Relaxed structures from a DFT study of Nb on Sc's site in Sc2O3 (Ia-3)

They can include metastable forms and reference structures, such as a clean host or a free molecule. Learned potentials proposed many of the starting structures, and made any amorphous part.

A periodic cell (NbO48Sc31, charge +1, net moment 1 μB), relaxed in DD-RSH-CAM with forces of up to 0.13 eV/Å left:
80
Lattice="0 0 -9.8336 0 9.8336 0 9.8336 0 0" pbc="T T T"
Sc 2.467 2.817 -9.823
O 3.532 1.294 -8.897
O 6.299 3.624 -8.894
O 1.383 6.219 -8.89
O 8.486 8.574 -8.922
O 8.919 1.345 -8.577
O 6.217 0.945 -8.453
O 0.938 3.532 -8.543
O 3.618 3.97 -8.454
O 8.538 5.881 -8.451
O 5.856 6.306 -8.545
O 3.952 8.449 -8.541
O 1.258 8.919 -8.491
Sc 4.918 2.463 -7.723
Sc -0.001 7.348 -7.714
Sc 2.816 0.013 -7.367
Sc 2.11 4.918 -7.373
Sc 7.02 4.924 -7.375
Sc 7.71 9.832 -7.351
Sc 0.01 2.47 -7.019
Sc 4.907 7.37 -7.023
O 1.292 0.939 -6.304
O 8.54 3.977 -6.307
O 3.618 5.859 -6.3
O 6.207 8.891 -6.305
O 3.969 1.382 -6.217
O 5.859 3.536 -6.215
O 0.941 6.301 -6.211
O 8.886 8.45 -6.221
O 8.45 1.293 -5.883
O 1.381 3.619 -5.865
O 6.297 6.213 -5.863
O 3.527 8.543 -5.859
Sc 0 -0.001 -4.918
Sc 4.916 0.001 -4.92
Sc 2.461 2.112 -4.917
Sc 7.37 2.811 -4.928
Sc 4.916 4.917 -4.92
Sc 9.833 4.916 -4.919
Sc 2.462 7.021 -4.912
Sc 7.37 7.722 -4.921
O 6.305 1.291 -3.979
O 3.536 3.62 -3.976
O 8.45 6.214 -3.975
O 1.384 8.539 -3.955
O 0.944 1.385 -3.617
O 8.89 3.531 -3.628
O 3.972 6.297 -3.622
O 5.861 8.451 -3.622
O 3.624 0.942 -3.534
O 6.213 3.974 -3.539
O 1.291 5.857 -3.531
O 8.538 8.895 -3.535
Sc 4.925 2.462 -2.815
Sc 9.819 7.364 -2.821
Sc 2.12 0.002 -2.49
Sc 2.809 4.907 -2.465
Sc 7.722 4.916 -2.465
Sc 7.015 9.82 -2.471
Sc 9.831 2.486 -2.124
Sc 4.915 7.371 -2.114
O 1.292 3.953 -1.385
O 6.213 5.861 -1.385
O 3.612 8.887 -1.388
O 8.573 0.914 -1.348
O 5.88 1.384 -1.295
O 3.976 3.528 -1.294
O 8.895 6.301 -1.296
O 0.914 8.488 -1.262
O 1.344 1.258 -0.916
O 8.448 3.614 -0.949
O 3.531 6.208 -0.946
O 6.3 8.539 -0.941
Nb 9.832 -0.001 -0.002
Sc 7.347 2.122 0
Sc 4.916 4.917 -0.002
Sc 9.831 4.916 -0.002
Sc 7.364 7.014 -0.016
Sc 2.486 7.711 -0.004
Sc 4.915 9.832 -0.003

A periodic cell (NbO48Sc31, net moment 2 μB), relaxed in DD-RSH-CAM:
80
Lattice="0 0 -9.8336 0 9.8336 0 9.8336 0 0" pbc="T T T"
Sc 7.377 7.029 -9.831
O 3.528 1.292 -8.898
O 6.295 3.621 -8.894
O 1.382 6.207 -8.894
O 8.407 8.523 -8.822
O 6.198 0.945 -8.451
O 8.861 1.378 -8.533
O 0.937 3.528 -8.546
O 3.619 3.972 -8.455
O 8.535 5.847 -8.454
O 5.854 6.299 -8.54
O 3.965 8.448 -8.543
O 1.277 8.866 -8.433
Sc 4.91 2.457 -7.729
Sc 9.818 7.363 -7.72
Sc 2.805 0.003 -7.382
Sc 2.103 4.915 -7.381
Sc 7.018 4.915 -7.377
Sc 7.706 9.83 -7.36
Sc 0.001 2.457 -7.027
Sc 4.912 7.374 -7.023
O 1.29 0.94 -6.311
O 8.537 3.974 -6.302
O 3.62 5.858 -6.304
O 6.202 8.889 -6.295
O 3.969 1.381 -6.217
O 5.856 3.532 -6.213
O 0.94 6.295 -6.211
O 8.887 8.446 -6.193
O 8.45 1.295 -5.859
O 1.381 3.621 -5.866
O 6.298 6.211 -5.86
O 3.529 8.539 -5.863
Sc -0.001 0 -4.919
Sc 4.915 0 -4.92
Sc 2.456 2.108 -4.925
Sc 7.375 2.811 -4.92
Sc 4.915 4.917 -4.919
Sc 9.832 4.916 -4.919
Sc 2.456 7.021 -4.919
Sc 7.375 7.726 -4.913
O 6.302 1.294 -3.975
O 3.533 3.623 -3.978
O 8.45 6.212 -3.973
O 1.381 8.537 -3.98
O 0.944 1.387 -3.646
O 8.892 3.537 -3.627
O 3.976 6.301 -3.625
O 5.861 8.453 -3.621
O 3.629 0.944 -3.544
O 6.212 3.975 -3.535
O 1.294 5.859 -3.536
O 8.541 8.892 -3.528
Sc 4.919 2.459 -2.816
Sc 9.83 7.375 -2.81
Sc 2.125 0.003 -2.478
Sc 2.812 4.918 -2.462
Sc 7.729 4.918 -2.458
Sc 7.027 9.829 -2.457
Sc 0.014 2.47 -2.119
Sc 4.921 7.376 -2.109
O 8.554 0.967 -1.405
O 1.296 3.987 -1.384
O 6.213 5.86 -1.383
O 3.633 8.888 -1.388
O 5.866 1.384 -1.296
O 3.977 3.534 -1.299
O 8.894 6.305 -1.293
O 0.97 8.455 -1.306
O 1.424 1.311 -1.016
O 8.449 3.626 -0.945
O 3.536 6.212 -0.945
O 6.303 8.541 -0.941
Sc 4.916 -0.001 -0.002
Sc 7.364 2.115 -0.001
Sc 2.454 2.805 -0.008
Sc 4.915 4.917 -0.002
Sc 9.833 4.917 -0.002
Sc 2.468 7.717 -0.004
Nb 9.831 9.832 -0.004

A periodic cell (NbO48Sc31, charge -1, net moment 3 μB), relaxed in DD-RSH-CAM:
80
Lattice="0 0 -9.8336 0 9.8336 0 9.8336 0 0" pbc="T T T"
Sc 7.385 7.034 -9.825
Sc 2.457 7.714 -9.823
O 3.523 1.291 -8.894
O 6.285 3.624 -8.896
O 1.382 6.181 -8.895
O 8.367 8.498 -8.783
O 6.18 0.94 -8.454
O 8.777 1.468 -8.499
O 0.941 3.524 -8.545
O 3.619 3.97 -8.455
O 8.534 5.832 -8.455
O 5.855 6.294 -8.537
O 4.001 8.454 -8.538
O 1.337 8.777 -8.368
Sc 4.909 2.452 -7.734
Sc 9.819 7.374 -7.718
Sc 7.713 0.014 -7.377
Sc 2.1 4.909 -7.385
Sc 7.018 4.908 -7.383
Sc 2.797 9.822 -7.388
Sc 9.82 2.448 -7.038
Sc 4.922 7.379 -7.022
O 1.29 0.943 -6.312
O 8.533 3.977 -6.295
O 3.622 5.855 -6.305
O 6.207 8.893 -6.29
O 3.97 1.381 -6.216
O 5.855 3.531 -6.212
O 0.939 6.286 -6.211
O 8.89 8.45 -6.185
O 1.38 3.62 -5.865
O 6.302 6.21 -5.859
O 3.539 8.535 -5.859
O 8.454 1.297 -5.834
Sc -0.001 -0.001 -4.919
Sc 4.916 0 -4.92
Sc 2.451 2.101 -4.926
Sc 7.379 2.812 -4.912
Sc -0.001 4.916 -4.919
Sc 4.916 4.917 -4.92
Sc 2.453 7.02 -4.927
Sc 7.38 7.732 -4.912
O 6.293 1.299 -3.979
O 3.53 3.624 -3.979
O 8.451 6.213 -3.974
O 1.379 8.535 -4.004
O 0.94 1.383 -3.655
O 8.891 3.546 -3.627
O 3.976 6.302 -3.626
O 5.861 8.452 -3.623
O 3.624 0.94 -3.549
O 6.209 3.977 -3.533
O 1.298 5.857 -3.543
O 8.541 8.891 -3.526
Sc 4.909 2.453 -2.816
Sc 0.01 7.385 -2.801
Sc 7.034 0.011 -2.451
Sc 2.811 4.923 -2.455
Sc 7.731 4.925 -2.454
Sc 2.117 9.82 -2.462
Sc 0.012 2.458 -2.121
Sc 4.923 7.382 -2.104
O 8.496 1.052 -1.468
O 1.296 4.002 -1.382
O 6.211 5.862 -1.384
O 3.65 8.891 -1.386
O 5.831 1.38 -1.3
O 3.976 3.54 -1.302
O 8.89 6.31 -1.294
O 1.052 8.368 -1.338
O 1.467 1.337 -1.059
O 8.449 3.651 -0.945
O 3.546 6.208 -0.943
O 6.309 8.542 -0.944
Nb 0.001 0.002 0
Sc 4.915 -0.001 -0.003
Sc 7.374 2.118 -0.015
Sc 2.446 2.798 -0.014
Sc 4.916 4.917 -0.002
Sc 9.831 4.917 -0.002

A periodic cell (NbO48Sc31, charge -2, net moment 2 μB), relaxed in DD-RSH-CAM with forces of up to 0.12 eV/Å left:
80
Lattice="0 0 -9.8336 0 9.8336 0 9.8336 0 0" pbc="T T T"
Sc 7.375 7.044 -9.817
Sc 2.455 7.715 -9.825
Nb 0.136 0.137 -9.699
Sc 2.331 2.708 -9.714
O 3.651 1.31 -8.972
O 6.279 3.629 -8.898
O 1.378 6.198 -8.909
O 8.422 8.543 -8.821
O 3.983 8.472 -8.556
O 6.196 0.927 -8.458
O 8.717 1.492 -8.501
O 0.864 3.652 -8.526
O 8.513 5.859 -8.463
O 5.839 6.306 -8.54
O 3.593 3.959 -8.438
O 1.334 8.717 -8.344
Sc 4.918 2.45 -7.749
Sc 9.808 7.366 -7.714
Sc 2.708 0.121 -7.503
Sc 7.713 0.012 -7.381
Sc 2.084 4.919 -7.386
Sc 7.018 4.915 -7.374
Sc 0.123 2.332 -7.128
Sc 4.889 7.405 -7.026
O 8.517 4.007 -6.287
O 3.616 5.857 -6.303
O 6.203 8.893 -6.299
O 1.31 0.864 -6.184
O 3.959 1.398 -6.241
O 5.856 3.533 -6.218
O 0.937 6.281 -6.206
O 8.876 8.434 -6.181
O 8.472 1.279 -5.853
O 1.397 3.594 -5.876
O 6.288 6.217 -5.855
O 3.546 8.52 -5.831
Sc 2.449 2.085 -4.916
Sc 7.405 2.809 -4.946
Sc 4.912 4.914 -4.923
Sc 9.828 4.887 -4.94
Sc 2.461 7.019 -4.922
Sc 7.372 7.723 -4.913
Sc 4.895 9.829 -4.948
Sc 9.823 9.828 -4.894
O 6.305 1.296 -3.996
O 3.533 3.617 -3.977
O 8.453 6.208 -3.974
O 1.372 8.514 -3.976
O 3.629 0.938 -3.555
O 0.926 1.379 -3.637
O 8.892 3.537 -3.632
O 3.979 6.289 -3.618
O 5.861 8.454 -3.628
O 6.216 3.98 -3.547
O 1.295 5.841 -3.531
O 8.536 8.873 -3.506
Sc 4.914 2.461 -2.816
Sc 0.017 7.376 -2.792
Sc 7.043 0.018 -2.459
Sc 7.723 4.923 -2.463
Sc 2.121 9.81 -2.469
Sc 2.807 4.89 -2.431
Sc 0.01 2.455 -2.12
Sc 4.923 7.373 -2.112
O 8.541 1.014 -1.412
O 1.278 3.984 -1.363
O 6.207 5.862 -1.382
O 3.654 8.876 -1.403
O 5.859 1.373 -1.32
O 4.005 3.547 -1.316
O 8.872 6.33 -1.298
O 1.014 8.423 -1.294
O 1.491 1.335 -1.118
O 8.432 3.655 -0.959
O 6.33 8.537 -0.963
O 3.536 6.204 -0.944
Sc 7.367 2.123 -0.025
Sc 4.886 4.896 -0.006
Sc 9.827 4.942 -0.011
Sc 4.94 9.823 -0.008
